First-principles data

r2SCAN meta-GGA predicts that Sc5InAlN7 (space group Cm) (-0.8% biaxial strain in the (001) plane) has a lattice constant a of 13.69 Å, a lattice constant b of 3.146 Å, a lattice constant c of 7.784 Å, a density of 4.971 g/cm³, a mean distance to the nearest neighbour of 2.180 Å and a shortest distance from Al to its first shell of neighbours of 2.147 Å.
SevenNet-0+D3(BJ) (machine-learned potential) predicts that rhombohedral ordered ScGa₀.₅Al₀.₅O₃ (space group R3, No. 146) has an elastic constant C44 of 82.03 GPa, a Poisson's ratio (Hill average) of 0.307, a longitudinal speed of sound in a polycrystal of 8.070 km/s, a transverse speed of sound in a polycrystal of 4.257 km/s and an elastic Debye temperature of 650.8 K.
Stillinger-Weber (force field) predicts that CdTe (cadmium(II) telluride) (ε_[001] = +0.8%, uniaxial) has an energy relative to the unstrained cell of 0.222 meV/atom and a uniaxial stress, positive in tension of 0.259 GPa.
DFT-LDA predicts that orthorhombic BN (boron nitride) (space group Fmm2, No. 42) (under biaxial strain of +1.5% in the (010) plane, other dimensions fixed) has an energy relative to the unstrained cell of 13.18 meV/atom and a mean in-plane stress, positive in tension of 15.39 GPa.
PW91 gives cubic LaAl₂ (lanthanum dialuminide) (space group Fd3̄m, No. 227) (same cell size and shape as ScAl₂) a lowest optical phonon at the zone centre (negative if imaginary) of 134.9 cm⁻¹.
PET-OMat-S (machine-learned potential) predicts that hexagonal Au₂AgIn (space group P6̄m2, No. 187) has a bulk modulus of 68 GPa.
MS2 gives tetragonal ScTaO₄ (scandium orthotantalate) (space group P4̄m2, No. 115) (remark: doubtful) a mean electron mass of 0.68 electron masses.
r2SCAN meta-GGA gives a sheet of Ga2TeSe (remark: doubtful) an ionization potential of 5.40 eV.
PBE0 gives zincblende zinc monoxide a calculated band gap of 3.07 eV. Measurements on it find a band gap of 3.27 eV (zinc blende).
DFT (PBE) predicts that RbSrBr2I (space group P4/mmm) (remark: without LO-TO splitting) has a top optical phonon of 164 cm⁻¹.
PBE+D3(BJ) predicts that trigonal ordered Zr₀.₅Ti₀.₅SSe (space group P3m1, No. 156) (under biaxial strain of -3% in the (0001) plane, other dimensions fixed) has a lowest optical phonon at the zone centre (negative if imaginary) of 41.99 cm⁻¹.
vdW-DF-cx gives tetragonal MnFeCo₆ (space group P4/mmm, No. 123) (remark: doubtful) a net moment of 0.88 μB per atom.
PBE+D3(BJ) gives trigonal Ag₇In₃ (space group P3m1, No. 156) (-1.5% (0001) biaxial strain) a lattice constant a of 2.946 Å, a lattice constant c of 24.96 Å, a density of 9.733 g/cm³, a mean distance to the nearest neighbour of 2.906 Å, a shortest distance from In to its first shell of neighbours of 2.946 Å and a longest distance from In to its first shell of neighbours of 3.074 Å.
DFT (PBEsol) predicts that tetragonal ordered In₀.₅Ga₀.₅P (space group P4̄m2, No. 115) (same cell size and shape as InGaAs₂) has a calculated band gap of 0.23 eV. In the lab, unstrained In0.5Ga0.5P (alloy, F-43m) shows a band gap of 1.9 eV (295 K).
DFT (PBEsol) gives tetragonal ordered AlAs₀.₅Sb₀.₅ (space group P4̄m2, No. 115) an energy of formation of -0.25 eV per atom.
PET-OMat-S (machine-learned potential) gives hexagonal Ta₂Fe₃Ga (space group P6₃/mmc, No. 194) a shear modulus (Hill average) of 89.95 GPa, a Young's modulus (Hill average) of 233.5 GPa, an elastic constant C11 of 355.4 GPa, an elastic constant C12 of 131.8 GPa, an elastic constant C13 of 113.2 GPa and an elastic constant C33 of 314.1 GPa.